DFT results

Sc3Hf2N4 (R-3m, No. 166); N12; density of states within about 0.2 eV of the Fermi level 0.333 states/eV per atom
Al3N2As (Cmc21); HSE06 hybrid DFT; volume 13.4 Å³ per atom
Rb2Hg3Ti2S8 (P-1, No. 2), in the Rb2Hg3Sn2S8 lattice; AM05; theoretical band gap 1.80 eV
Ba3PbW2O6F8 (P1); DFT-LDA (remark: doubtful); mean electron mass 2.05 electron masses
AgNCO (P21/m, No. 11); r2SCAN+D3(BJ); volume 14.1 Å³ per atom [measured: volume = 14.89 Å³/atom (diffraction)]
MnFeIn (Pnma, No. 62); r2SCAN meta-GGA; longitudinal speed of sound in a polycrystal 4.404 km/s; transverse speed of sound in a polycrystal 2.275 km/s; elastic Debye temperature 302.0 K
Ga3N2Sb (R3, No. 146); r2SCAN meta-GGA; energy of formation -0.08 eV per atom
V2Al5Fe (Cmmm); r2SCAN meta-GGA; net moment 0.63 μB per atom
Hg2Mg3S4Se (R3m), +3% shear strain between [11-20] and [0001]; SCAN+rVV10; mean electron mass 0.14 electron masses
Ar (Fm-3m), at 2 GPa; HLE17; theoretical smallest direct gap 11.23 eV [measured: Ar (fcc, Fm-3m) at ambient pressure: band gap = 14.2 eV]
TiC (P-6m2), on the lattice of WC; PBEsol+SOC; theoretical band gap 0.00 eV
C14Cl8S2 (P21/c, No. 14); HSE06+D3; density 1.941 g/cm³; mean distance to the nearest neighbour 1.520 Å; lattice constant a 12.37 Å; lattice constant b 8.800 Å; lattice constant c 8.391 Å; β of the conventional cell 104.9 °
Pb3MgSnSe5 (R-3m, No. 166), ordering with R-3m symmetry, 0% of pairs unlike; PET-OMat-S (machine-learned potential); volume 27.7 Å³ per atom
In5Al2N3P4 (R3m, No. 160); PET-OMAD-S (machine-learned potential) (remark: without LO-TO splitting); top optical phonon 534 cm⁻¹
Co4VGe (Pmc21, No. 26); DFT (PBEsol); density of states within about 0.4 eV of the Fermi level 0.985 states/eV per atom; spin polarisation near the Fermi level -14.85 %
Mg3Zn3Se5Te (P3m1, No. 156); DFT (PBEsol); elastic constant C13 33.92 GPa; elastic constant C33 91.23 GPa; elastic constant C44 15.15 GPa; Poisson's ratio (Hill average) 0.338; longitudinal speed of sound in a polycrystal 4.243 km/s; transverse speed of sound in a polycrystal 2.100 km/s